DFT results

GW (G0W0 from PBE) predicts that cinnabar-type mercury telluride (+2.25% biaxial strain in the (0001) plane) has a calculated lowest direct band-gap energy E_dir of 0.768 eV. In the lab, unstrained HgTe (F-43m) shows a band gap of 0 eV (a semimetal, at an unstated temperature).

DFT (PBE) predicts that SnZnCdO4 (Pmma) (+1.6% biaxial strain in the (001) plane, other dimensions held) (remark: doubtful) has a reciprocal of the direction-averaged inverse hole effective mass of 3.443 m0.

PBE+D3 predicts that ordered Cd0.5Zn0.5S (P-4m2) (at 1.5 GPa) has a m_e* of 0.15 m0.

DFT (PBEsol) predicts that zinc metasilicate (R32) (-1% uniaxial strain along [0001]) has a volume of 9 A^3/atom. When unstrained ZnSiO3 (C2/c) is measured, the volume is 11.05 Å³/atom (diffraction).

SevenNet-0 (machine-learned potential) predicts that lithium hexafluoroaurate (R-3) has a volume of 13 A^3/atom.

DFT (PBEsol) predicts that FeLiN (P6_3mc) (-1.5% uniaxial strain along [0001]) has an avg. transverse strain ε_T of 0.130 %.

DFT (r2SCAN) predicts that Ni4FeLi5O10 (R-3m) has a largest on-site spin moment of 4.100 μ_B.

GFN1-xTB (tight binding) gives hcp silver (P6_3/mmc) (-3.6% biaxial strain in the (0001) plane, other dimensions held) a lowest ω_opt(Γ) (< 0 if imaginary) of 68.01 cm^-1.

DFT (PBE) gives PtVSi (F-43m) (at 16 GPa) a net magnetization of 0.3 μ_B/atom.

DFT (PBEsol) predicts that half-Heusler MnPtSn (F-43m) (at 6 GPa) has a lowest ω_opt(Γ) (< 0 if imaginary) of 185.7 cm^-1.

DFT (PBE) gives NbHfPb2O6 (P4/mmm) (+1% uniaxial strain along [001], other dimensions held) a D(E_F) of 0.398 states/eV per atom.

DFT (PBEsol) predicts that ordered In0.5Al0.5N (P3m1) (+1% uniaxial strain along [0001]) (remark: without LO-TO splitting) has a highest phonon wavenumber at q = 0 (without LO–TO splitting) of 697 cm^-1.